DFT results

- Te2SeO7 [Pmn21]: r2SCAN+D4 incompressibility 33 GPa
- NiTa2O6 [P42/mnm, no. 136]: r2SCAN+rVV10 incompressibility 216 GPa
- Li2CuP [P63/mmc, no. 194]: DFT-r2SCAN incompressibility 64 GPa
- Au2O3 [Fdd2, no. 43]: DFT-r2SCAN incompressibility 104 GPa
- Er2CoGa3 [P63/mmc, no. 194]: DFT-r2SCAN incompressibility 89 GPa
- Ti5AgSn3 [P63/mcm]: DFT-r2SCAN incompressibility 117 GPa
- NiIrO4 [P2/c, no. 13]: DFT-r2SCAN incompressibility 164 GPa
- Ca2NiGe2 [C2/m, no. 12]: DFT-r2SCAN incompressibility 63 GPa
- ordered Hf0.8Zr0.2N [I4/m, no. 87]: DFT-r2SCAN incompressibility 279 GPa
- Ac6NpO12 [R-3]: DFT-r2SCAN incompressibility 115 GPa
- Hf3Zn3N [Fd-3m, no. 227]: DFT-PBEsol incompressibility 152 GPa
- LaFeAl4 [Pmma, no. 51]: DFT-r2SCAN incompressibility 80 GPa
- La9Sb5O5 [P4/n, no. 85]: r2SCAN+rVV10 incompressibility 74 GPa
- Ca2Ga2S5 [P-3m1, no. 164]: r2SCAN+rVV10 incompressibility 43 GPa
- ZrMnP [Pnma, no. 62]: DFT-r2SCAN incompressibility 159 GPa
- Sr4ZrN4 [P-1, no. 2]: DFT-r2SCAN incompressibility 73 GPa
- BaPt2O6 [P-31m, no. 162]: DFT-r2SCAN incompressibility 96 GPa
- Sc2GeTe [R-3m]: DFT-r2SCAN incompressibility 72 GPa
- wurtzite MgTe: DFT-r2SCAN incompressibility 37 GPa
- TlFeSe2 [C2/m, no. 12]: DFT-r2SCAN incompressibility 20 GPa
- RaCaNi [P21/m]: r2SCAN+rVV10 incompressibility 16 GPa
- LiGeTaO5 [P21/c, no. 14]: DFT-r2SCAN incompressibility 116 GPa
- Te3Se [C2/m, no. 12]: r2SCAN+rVV10 incompressibility 51 GPa
- CaLaAlO4 [I4mm, no. 107]: DFT-r2SCAN incompressibility 169 GPa
- La4GeAsTe2 [P2/m, no. 10]: r2SCAN+rVV10 incompressibility 62 GPa
- La2Pt6Al [P-3m1, no. 164]: DFT-r2SCAN incompressibility 152 GPa
- Rb2LiDyBr6 [Fm-3m, no. 225]: r2SCAN+rVV10 incompressibility 23 GPa
- Ba5V5O14 [P-3m1, no. 164]: r2SCAN+U incompressibility 98 GPa
- Ta2Pd9Ag [I4/mmm, no. 139]: DFT-r2SCAN incompressibility 195 GPa
- roquesite (CuInS2): r2SCAN+rVV10 incompressibility 77 GPa; vs experiment: bulk modulus 75 GPa
- ErPO4 [I41/amd, no. 141]: DFT-r2SCAN incompressibility 162 GPa; vs experiment: bulk modulus 168 GPa
- Ta2V3Mn [P63/mmc]: DFT-r2SCAN incompressibility 228 GPa